Simulation summary

crystal & space group & system & theory & remark & net moment [μB per atom] & experimental value \\
\hline
Hf1 Se8 Ti1 Zr2 & Pmm2 & - & GGA-PBEsol & - & 0.1 & - \\
Co1 Pd3 & P4/mmm & at 4 GPa & WC & - & 0.7 & Co1 Pd3 (phase not stated) at ambient pressure: saturation moment per atom = 0.84 μB \\
alpha-Co₂Si & - & spins alternating (010) planes & DFT-LDA & - & 0.0 & - \\
Cs2 F12 Na1 Ni3 & C2/m & - & PBE+U & - & 0.1 & - \\
CsGdZnSe3 & Cmcm & - & PBE+U & - & 0.0 & - \\
Cr1 O6 Ru1 Sr2 & I4/m & - & r²SCAN & - & 0.0 & - \\
Ba2 F12 Ni2 V1 & P1̄ & - & PBE+U & - & 0.2 & - \\
isoferroplatinum (FePt₃) & - & - & r²SCAN & not the ground state & 1.2 & Fe0.25Pt0.75 (alloy, Fm-3m): saturation moment per atom = 0.94 μB (4.2 K, magnetization) \\
B3 Cr1 Mn4 O10 & Cm & - & PBE+U & - & 0.2 & - \\
Co1 Fe2 & Fmmm & -1% biaxial strain in the (001) plane & r²SCAN & - & 2.4 & - \\
Bi2 Hf4 Ni1 & I4/mcm & - & GGA-PBE & - & 0.0 & - \\
Fe7Sn4 & P-6m2 & - & r²SCAN & - & 1.6 & - \\
Cs1 Lu1 Mn2 O6 & P6̄m2 & at 1.5 GPa & SCAN & - & 0.6 & - \\
Fe1 Ru1 & R3̄m & - & r²SCAN & not the ground state & 1.3 & - \\
Co5 Cr3 Sn4 Y3 & P6₃mc & - & GGA-PBE & - & 0.6 & - \\
CdNi2Br6 & - & sheet, +1% uniaxial strain in its plane, at right angles to a shortest lattice vector & DFT-LDA & - & 0.4 & - \\